Simulation summary

compound, space group, system, observed, theory, strongest Raman line between 100 and 400 cm⁻¹ [cm⁻¹], scattering efficiency of the strongest Raman line between 100 and 400 cm⁻¹ [10⁻⁹ per cm and steradian], "scattering efficiency of all the Raman lines between 100 and 400 cm⁻¹, longitudinal ones aside [10⁻⁹ per cm and steradian]", share of the strongest Raman line between 100 and 400 cm⁻¹ in the spectrum's area [%], "highest vibration at Γ, without the longitudinal shift [cm⁻¹]"
sodium ethanedioate (Na2C2O4), No. 141, window: 100 400, Na2C2O4 (P21/c): highest zone-centre phonon = 1643 cm⁻¹ (Raman microprobe), PBEsol, 118, 84.7, 99.2, 55, 1581